Simulation summary

Cs2O in P21/c was studied in r2SCAN+rVV10, where its V/N equals 30.9 Å³ per atom. Measurements on Cs2O (R-3m) find a volume of 33.10 Å³/atom (diffraction).

Pb2BiTe4 in R-3m was studied in r2SCAN+rVV10, where its V/N equals 35.3 Å³ per atom.

Sc2(BO3)F3 in R32 was studied in the Bethe-Salpeter equation (on r2SCAN's bands), where its Eb^BSE (lowest singlet exciton) equals 1.756 eV and its exciton singlet–triplet splitting equals 146.4 meV.

Within r2SCAN+rVV10, KMgAlWO6 in P312 is found to have a bulk modulus B of 68 GPa.